Calculated properties

crystal	symmetry	theory	remark	result	observed
tetragonal Cu3 Ga4 Rh1 Sr2	P-4m2, No. 115	DFT (r2SCAN)	metallic, and in good metals electrons carry most of the heat	bulk over shear modulus 2.52; longitudinal sound speed 4.14 km/s; transverse sound speed 2.11 km/s; mean sound speed 2.36 km/s; Debye temperature 265 K; minimum lattice thermal conductivity 0.66 W/(m K)	-
Ag4SnTe5	I4/m	r2SCAN+rVV10	-	interband ε2 (3 eV) 12; interband ε2 (5 eV) 6.1	-
tetragonal Li1 Na2 S4 Ta1	P-42m, No. 111	r2SCAN+rVV10	-	cohesive energy with spin-orbit coupling 4.25 eV/atom	-
tetragonal Bi1 Ca1 P1 Sr2	P4/mmm, No. 123	r2SCAN+rVV10	-	formation energy -1.1 eV/atom	-
double perovskite Cs₂AgScBr₆	-	r2SCAN+rVV10	-	volume 32 Å³/atom	-
orthorhombic Rh2 Ti1 Zr1	Cmcm, No. 63	DFT (r2SCAN)	-	bulk modulus 184 GPa	-
orthorhombic strontium thioindate	Cccm, No. 66	r2SCAN+rVV10	-	volume 26 Å³/atom	SrIn2S4 (Fddd): volume 25.66 Å³/atom (diffraction)
Na3Pu2F8	Cmmm	r2SCAN+U	-	magnetisation 0.70 T; spin polarisation at Fermi level 100 %	-
CaRuB4	Pbam	DFT (r2SCAN)	-	reflectance (450 nm) 40 %; reflectance (550 nm) 43 %; reflectance (633 nm) 44 %; reflectance (650 nm) 44 %	-
orthorhombic Pt1 S4 Sc6	Cmcm, No. 63	DFT (r2SCAN)	-	absorption of a small sphere in water (400 to 700 nm) 31 μm²/μm³; absorption of a small sphere in water (700 to 1350 nm) 6.8 μm²/μm³	-
triclinic C₁₁H₉Cl₂N₃O	P-1, No. 2	r2SCAN+rVV10	-	formation energy -0.1 eV/atom	-
hexagonal Al1 Ba1 Sn1	P6₃/mmc, No. 194	DFT (r2SCAN)	-	colour CIELAB (L*) 71; colour CIELAB (a*) 3; colour CIELAB (b*) -1; colour CIELAB (C*) 4	-